Calculated properties

- GdFe₄Al₈ intermetallic (I4/mmm, #139), (001) in-plane biaxial strain of -0.8%: PBEsol net magnetic moment 0.93 μB/atom
- MnFe6Pt2Pd (P4mm): PET-OMat-S (machine-learned potential) formation energy -0.06 eV/atom
- 2H-aluminium nitride, (0001) in-plane biaxial strain of +2.4%: PBE+D4 volume 10.7 Å³/atom; vs experiment: unstrained AlN (P63mc): volume 10.43 Å³/atom (diffraction)
- Pd₃Co intermetallic (C2/c, #15): PET-OMat-S (machine-learned potential) volume 14.4 Å³/atom
- Pb₃S₂Se (I4/mmm, #139): PET-MAD-S 1.6 (machine-learned potential) formation energy -0.69 eV/atom
- cubic CaTiO3 (Pm-3m): PBE mean electron effective mass 0.56 m_e
- Gd2Rh2CdSn3 (Cmcm): PBE+U largest spin moment on one atom 6.920 μB
- zirconium tantalum silicide (ZrTaSi₄) (Pmma, #51): SevenNet-0 (machine-learned potential) lowest optical phonon at the zone centre (negative if imaginary) 38.96 cm⁻¹